Simulation summary

Calculations on ordered ZnSe₀.₅Te₀.₅ (R3m) with GW (G0W0 from HSE06) yield a computed band gap of 1.97 eV. Measurements on ZnSe0.5Te0.5 (alloy, F-43m) find a band gap of 2.12 eV. Calculations on Cs₂SrFeO₆ (Fm3̄m) with GGA-PBEsol (remark: not the ground state; doubtful) yield a formation energy of -1.32 eV/atom. With GGA-PBEsol, we obtain for Hg2Mg3S2Te3 (Imm2) a volume of 29.2 Å³/atom. Calculations on ZnCN2 (I-4m2) with r2SCAN-L yield a hole mass (harmonic mean over directions) of 0.874 m_e. With PET-OMat-S (machine-learned potential), we obtain for MgGa₂SnN₄ (I4̄2m) a formation energy of -0.43 eV/atom. Calculations on MgZn₂O₃ (I4̄m2) (-2.25% biaxial strain in the (110) plane, other dimensions held) with HLE17 yield a computed band gap of 3.09 eV. Measurements on MgZn2O3 (alloy, P63mc) find a band gap of 3.99 eV (film, optical transmission). Calculations on VPd₂Cu (P4/mmm) with PET-OMAD-S (machine-learned potential) yield a lowest optical phonon at the zone centre (negative if imaginary) of 113.0 cm⁻¹. Calculations on CuGa₃As₂Se₂ (P4̄m2) with GGA-PBEsol yield a bulk modulus of 69 GPa. With rVV10, we obtain for W2TiMoSe8 (Pmm2) a lowest optical phonon at the zone centre (negative if imaginary) of 20.55 cm⁻¹. With GGA-PBEsol, we obtain for silver lanthanum molybdate (I4̄) (at 20 GPa) a computed smallest direct gap of 1.736 eV. Calculations on Cs₂CdSnBr₆ (Fm3̄m) with r²SCAN yield a formation energy of -1.53 eV/atom. Calculations on CaMgSn (F4̄3m) with PBEsol+D3 yield a volume of 28.8 Å³/atom. In the lab, CaMgSn (Pnma) shows a volume of 26.68 Å³/atom (diffraction). Calculations on ordered Hf₀.₅Zr₀.₅SeTe (P3̄m1) (+0.5% biaxial strain in the (0001) plane) with rVV10 yield a volume of 28.7 Å³/atom. Calculations on Sc₄AsSb₂Bi (P2/m) (-2.4% biaxial strain in the (001) plane) with HSE yield a volume of 23.8 Å³/atom. With r²SCAN, we obtain for ScMnPt₂ (I4/mmm) a lowest optical phonon at the zone centre (negative if imaginary) of 96.25 cm⁻¹. With GGA-PBEsol, we obtain for B2NP (P-4m2) (+2.4% biaxial strain in the (001) plane) a lattice constant a of 2.955 Å, a lattice constant c of 4.087 Å, a density of 3.098 g/cm³, a mean distance to the nearest neighbour of 1.753 Å, a shortest distance from N to its first shell of neighbours of 1.703 Å and a longest distance from N to its first shell of neighbours of 1.703 Å.